DFT results

NaCuO2 (sodium cuprate(III)) (space group #12) / r²SCAN+U+rVV10 / computed Eg^dir: 1.39 eV
TmLaO2Te (space group #107) / DFT-HSE06 (remark: 4f levels left out) / computed Eg^dir: 2.99 eV / bandgap calculated with spin–orbit coupling (SOC): 2.07 eV
ZnAg2SiTe4 (space group #82) / DFT-HSE06 / computed Eg^dir: 1.52 eV / bandgap calculated with spin–orbit coupling (SOC): 1.30 eV
Sr3GeO (space group Pnma) / DFT-HSE06 / computed Eg^dir: 0.73 eV / bandgap calculated with spin–orbit coupling (SOC): 0.69 eV
wurtzite cadmium(II) telluride (space group #186) / HSE06+D3 / computed Eg^dir: 1.72 eV / bandgap calculated with spin–orbit coupling (SOC): 1.42 eV / density ρ: 5.95 g/cc / E_hull (compound itself excluded from the hull): 5 meV atom⁻¹ [experiment: density = 5.9 g/cm³ (wurtzite, 300 K); CdTe (P63mc): band gap = 1.47 eV (film, UV-Vis absorption)]
MgCoGaO4 (space group Imma) / DFT-HSE06 / computed Eg^dir: 3.44 eV
Li3NbO4 (trilithium niobate) (space group #121) / DFT-HSE06 / computed Eg^dir: 7.10 eV / density ρ: 3.25 g/cc / E_hull (compound itself excluded from the hull): 29 meV atom⁻¹
Sn2CaO4 (space group #74) / DFT-HSE06 / computed Eg^dir: 2.70 eV
Ca4SnAs4 (space group P-421c) / r²SCANh / computed Eg^dir: 1.48 eV / bandgap calculated with spin–orbit coupling (SOC): 1.42 eV / density ρ: 3.83 g/cc / E_hull (compound itself excluded from the hull): 55 meV atom⁻¹
Zn2Cd3Mg7As8 (space group #25) / r²SCANh / computed Eg^dir: 1.33 eV / density ρ: 4.36 g/cc / E_hull (compound itself excluded from the hull): 24 meV atom⁻¹
NbTa2O7F (space group #65) / DFT-HSE06 / computed Eg^dir: 2.77 eV
ZnReSbO7 (space group P-3) / DFT-HSE06 / computed Eg^dir: 4.39 eV / bandgap calculated with spin–orbit coupling (SOC): 4.34 eV
SiP2O7 (silicon diphosphate) (space group #176) / DFT-HSE06 / computed Eg^dir: 8.27 eV
SiSe (space group Cmcm) / DFT-HSE06 / computed Eg^dir: 1.12 eV / bandgap calculated with spin–orbit coupling (SOC): 1.11 eV
Bi2La2Ba2Sb (space group #166) / r²SCAN+rVV10 / computed Eg^dir: 0.26 eV
Al2YN3 (space group #36) / DFT-HSE06 / computed Eg^dir: 3.55 eV / bandgap calculated with spin–orbit coupling (SOC): 3.38 eV
Sr3AlO4F (space group P4/nmm) / DFT-HSE06 / computed Eg^dir: 5.11 eV
ZnLi4N2 (space group #166) / DFT-HSE06 / computed Eg^dir: 3.12 eV
Mg4CdIn2Ga4O24P4 (space group #12) / DFT-HSE06 / computed Eg^dir: 4.40 eV / bandgap calculated with spin–orbit coupling (SOC): 4.40 eV
KBaCeTaO6 (space group F-43m) / DFT-HSE06 / computed Eg^dir: 3.90 eV / bandgap calculated with spin–orbit coupling (SOC): 3.78 eV
ZrAl2BaO6 (space group #15) / DFT-HSE06 / computed Eg^dir: 6.39 eV
Cd(OH)2 (cadmium dihydroxide) (space group #164) / DFT-HSE06 / computed Eg^dir: 3.83 eV
BiLa3Te3 (space group #198) / DFT-HSE06 / computed Eg^dir: 0.99 eV
MgCu2GeSe4 (space group #31) / DFT-HSE06 / computed Eg^dir: 1.33 eV
tetrarooseveltite (bismuth orthoarsenate) / r²SCAN+rVV10 / computed Eg^dir: 3.71 eV
alpha-indium monochloride / DFT-HSE06 / computed Eg^dir: 2.62 eV
NiBaLi2K2As2S2 (space group #51) / DFT-HSE06 / computed Eg^dir: 1.50 eV / bandgap calculated with spin–orbit coupling (SOC): 1.50 eV
Li2Te·2H2O (space group #65) / DFT-HSE06 / computed Eg^dir: 3.57 eV
rock-salt strontium polonide / DFT-HSE06 / computed Eg^dir: 2.34 eV / bandgap calculated with spin–orbit coupling (SOC): 1.42 eV / density ρ: 6.13 g/cc / E_hull (compound itself excluded from the hull): -354 meV atom⁻¹ [experiment: density = 6.3 g/cm³ (halite type)]
sulvanite-type copper niobium sulfide / DFT-HSE06 / computed Eg^dir: 3.11 eV
α-hafnium molybdate / DFT-HSE06 / computed Eg^dir: 4.76 eV / bandgap calculated with spin–orbit coupling (SOC): 4.60 eV
ZrCuKTe3 (space group #63) / DFT-HSE06 / computed Eg^dir: 0.17 eV / bandgap calculated with spin–orbit coupling (SOC): 0.00 eV